DFT results

1. KInSe2 (I-42d): r2SCAN+rVV10 volume 31.5 Å^3/atom [measured: KInSe2 (C2/c): volume 31.17 Å³/atom (diffraction)]
2. YCoAl2 (#63): PBEsol volume 17.2 Å^3/atom
3. Nd2SnI2 (#166): r2SCAN volume 39.5 Å^3/atom
4. ZnIn2SnO6 (#146): r2SCAN+rVV10 volume 11.9 Å^3/atom
5. Ti6ON2 (P42/mnm): r2SCAN volume 12.2 Å^3/atom
6. BaLa2O4 (#227): HSE06 volume 20.5 Å^3/atom
7. Mg4Al6O13 (I-43m): r2SCAN+rVV10 volume 12.4 Å^3/atom
8. FeSi-type ZrSb: r2SCAN+rVV10 volume 22.6 Å^3/atom
9. C6O3N6 (#19): r2SCAN+rVV10 volume 14.1 Å^3/atom
10. alpha-VIr: r2SCAN volume 13.6 Å^3/atom [measured: volume 13.67 Å³/atom (diffraction)]
11. UHfNb2C4 (#160): r2SCAN volume 12.4 Å^3/atom
12. MnCuAl2 (#139): r2SCAN volume 13.4 Å^3/atom